Computed values

Within DFT (PBEsol), hexagonal SiO2 in P6222 is found to have a theoretical band gap Eg of 5.5 eV. Measurements on SiO2 (P3221) find an optical gap of 8.5 eV (the onset of absorption, not the exciton's peak, at 80 K, by optical absorption, on a single crystal).

monoclinic Li2CdSiO4 in C2/m ((001) plane strained biaxially by +1.2%) was studied in DFT (PBEsol), where its theoretical band gap Eg equals 2.3 eV.

zinc blende AlN was studied in GW (G0W0 from PBE), where its theoretical band gap Eg equals 4.6 eV. Experiment gives it a band gap of 5.34 eV (zinc blende, indirect).

Within SCAN, monoclinic lead silicide (PbSi2) in Cm (in the SnSi2 lattice) is found to have a theoretical band gap Eg of 0.0 eV.